Computed values

Compound & Space group & Case & experiment & Theory & Remark & Result \\
\hline
B2 TaRu & Pm-3m & - & volume 16.19 Å³/atom (diffraction) & r²SCAN & - & mean atomic volume 15.8 Å³/atom \\
CoNiAlSi$_{2}$ & Pm & - & - & HSE & doubtful: it includes the strain energy of another functional's geometry & formation energy per atom -0.45 eV/atom \\
CeNiMg$_{3}$Al & Cmcm & - & - & GGA-PBEsol & - & magnetic moment 0.12 μ_B/atom \\
CmPd$_{3}$ & Pm$\bar{3}$m & +3% uniaxial strain along [110] & - & GGA-PBEsol & - & calculated band gap 0.00 eV \\
IrNi$_{3}$SiGe & P$\bar{6}$m2 & - & - & rSCAN & - & D(E) averaged from about 0.2 eV below to about 0.2 eV above E$_{F}$ 0.567 states/eV per atom \\
CaSc$_{2}$FeO$_{6}$ & R$\bar{3}$ & - & - & HSE & - & magnetic moment 0.20 μ_B/atom \\
HgMnTe$_{2}$ & P3m1 & on the lattice of HgZnTe2 & - & HSE & doubtful & calculated band gap 0.78 eV \\
GdCoPbSi2 & Aem2 & - & - & PET-OMat-S (machine-learned potential) & - & mean atomic volume 19.5 Å³/atom \\